DFT-r2SCAN predicts that tetragonal cadmium tin selenide CdSn4Se5 (#87) (under an applied pressure of 3 GPa) has a lattice parameter along the a axis of 9.266 Å, a lattice parameter c of 5.888 Å, a density ρ of 6.452 g/cc, an avg. NN distance rNN of 2.862 Å, a shortest Cd–X distance (X in the first shell) of 2.824 Å and a maximum first-shell Cd–neighbour separation r_max of 2.944 Å.
Vashishta (force field) predicts that β-tridymite SiO2 (#194) has a volume per atom of 17.1 Å³/atom. Measurements on it find a volume of 15.23 Å³/atom (diffraction).
DFT-HSE06 gives monoclinic magnesium cadmium selenide MgCd3Se4 (#12) a lattice parameter along the a axis of 13.22 Å, a b of 3.985 Å, a lattice parameter c of 6.902 Å, a density ρ of 6.283 g/cc, an avg. NN distance rNN of 2.790 Å and a ∠(a, c) of the conventional cell of 100.0 °.
r²SCAN+D3(BJ) predicts that triclinic C4F4S3 (#2) (remark: without LO-TO splitting) has an ω_max(Γ) of 1531 cm-1.
HSE06@PBE gives trigonal Ga7InSe7S (#156) (under an applied pressure of 1.5 GPa) a calculated band gap Eg of 1.61 eV.
HLE17 predicts that Ge5SnS5Se (P3m1) has a calculated band gap Eg of 0.51 eV.
DFT-PBEsol gives tetragonal Nb3Cr intermetallic (#123) a lowest zone-center optical phonon frequency (negative if imaginary) of 115.5 cm-1.
DFT-HSE06 predicts that tetragonal strontium iridium indium germanide Sr2Ir4InGe3 (#115) has a heat of formation of -0.60 eV atom⁻¹.
DFT (LDA) gives cubic rubidium barium phosphide RbBaP (#216) a lowest zone-center optical phonon frequency (negative if imaginary) of 87.92 cm-1.
DFT-r2SCAN predicts that hexagonal calcium platinum boride CaPt6B2 (#191) (under an applied pressure of 4.5 GPa) has a volume per atom of 15.9 Å³/atom.
SCAN predicts that cubic Al (#229) (under an applied pressure of 10 GPa) has a DOS within ~0.2 eV of EF of 0.387 states/eV per atom and a mean carrier speed at the Fermi energy of 16.29 10⁵ m/s.
DFT-PBEsol predicts that trigonal CrWSi3C5 (#156) (with the lattice vectors of WTiSi3C5) has a DOS within ~0.2 eV of EF of 0.328 states/eV per atom, a spin polarization near the Fermi level of -4.77 % and a largest atomic spin magnetic moment of 1.769 μ_B.